We ran SCAN+rVV10 on VCu₂Te₃S (space group #8) and found that its ΔEf is -0.28 eV/atom.

We ran DFT-HSE06 on InLuSe₂ (space group #160) (+1% biaxial strain in the (0001) plane, other dimensions held) and found that its average distance from each atom to its closest neighbor is 2.948 Å, its shortest In nearest-neighbour distance is 3.285 Å and its longest In–neighbour distance in the first coordination sphere is 3.390 Å.

We ran PET-OMat-S (machine-learned potential) on AlCuCo₂ (space group #139) and found that its B0 is 158 GPa.

We ran DFT-PBEsol on MgP2O6 (space group P-31m) and found that its calculated Eg^dir is 6.327 eV.

We ran DFT-PBEsol on BiYRb₂Te₄ (space group #10) and found that its transverse sound velocity vt of the polycrystalline aggregate is 1.718 km/s and its Debye characteristic temperature from elastic data is 170.8 K.

When Ni₄PdW (space group #216) is calculated with HISS, the mean density of states in a window of roughly ±0.2 eV centred on EF is 0.481 states/eV per atom.

We ran DFT-r2SCAN on Rb₂PoCl₆ (space group #225) and found that its lattice constant a is 10.41 Å, its crystallographic density Dx is 3.484 g/cm³ and its average distance from each atom to its closest neighbor is 2.844 Å.

When P₂Se (space group #11) is calculated with rev-vdW-DF2, the Hill shear modulus is 26.46 GPa, the E_VRH is 61.58 GPa and the ν (Hill average) is 0.164.

When Ba2TlTaO6 (space group Fm-3m) is calculated with DFT-PBEsol, the average volume per atom is 14.8 Å³/atom.

We ran TASK on In2Al2PSb3 (space group P3m1) (on the lattice of In2Al2PAs3) and found that its calculated Eg^dir is 0.300 eV.

We ran DFT-PBEsol on TiZrBa₂S₆ (space group #225) and found that its ΔEf is -1.80 eV/atom.

We ran DFT-PBEsol on Cu₂Ta₃ (space group #139) and found that its lowest zone-centre optic mode frequency (negative when imaginary) is 99.58 1/cm.

When KClF6 (space group R-3) is calculated with r2SCAN+D3(BJ) (remark: without LO-TO splitting), the highest-frequency Γ mode without LO–TO splitting is 572 1/cm.

When CuGeP₂ (space group #122) (-1% biaxial strain in the (001) plane) is calculated with DFT-HSE06, the mean density of states in a window of roughly ±0.2 eV centred on EF is 0.443 states/eV per atom, the strain energy Es is 0.880 meV/atom and the mean biaxial stress (tension positive) is -0.726 GPa.

We ran r2SCAN+D3(BJ) on TiZrHfSe₆ (space group #149) (at 2 GPa) (remark: doubtful: the gap is so narrow that the bands may be crossed or inverted) and found that its calculated bandgap is 0.07 eV.

When PtAuMoTa (space group #47) is calculated with DFT-r2SCAN (remark: without LO-TO splitting), the highest-frequency Γ mode without LO–TO splitting is 200 1/cm.

When In5Sb3As2 (space group C2) is calculated with PET-OMAD-S (machine-learned potential), the average volume per atom is 31.9 Å³/atom.

We ran DFT-PBEsol on TlNa₂PSe₄ (space group #121) (at 4 GPa) and found that its lowest zone-centre optic mode frequency (negative when imaginary) is -43.57 1/cm, its average electronic part of the relative permittivity is 7.584, its static refractive index n(0) averaged over directions is 2.754 and its Δn (ne − no) is 0.253.

When BaK₂S₂ (space group #139) is calculated with DFT-HSE06, the ΔEf is -1.25 eV/atom.

We ran DFT-PBEsol on BeSr₂Sb₂ (space group #36) and found that its ΔEf is -0.70 eV/atom.

When K2H2Se (space group C2/c) (on the lattice of K2H2Te) is calculated with DFT-PBEsol, the calculated bandgap is 3.07 eV.

We ran DFT (LDA) on molybdenum phosphide (space group #187) and found that its average volume per atom is 13.9 Å³/atom. In the lab, MoP (P-6m2) shows a volume of 14.35 Å³/atom (diffraction).

When GaAgMg₂Te₄ (space group #121) (+1.5% uniaxial strain along [001]) is calculated with DFT-HSE06, the lattice constant a is 6.403 Å, the lattice constant c is 12.67 Å, the crystallographic density Dx is 4.711 g/cm³, the average distance from each atom to its closest neighbor is 2.702 Å, the shortest Mg nearest-neighbour distance is 2.795 Å and the longest Mg–neighbour distance in the first coordination sphere is 2.795 Å.

We ran DFT-PBEsol on CoMnF₆ (space group #148) (remark: not the ground state) and found that its single-crystal elastic constant C44 is 50.88 GPa, its largest local spin magnetic moment μ_spin is 2.571 Bohr magnetons, its ν (Hill average) is 0.078, its longitudinal acoustic velocity (polycrystalline average) is 4.406 km/s, its transverse sound velocity vt of the polycrystalline aggregate is 2.981 km/s and its Debye characteristic temperature from elastic data is 422.1 K.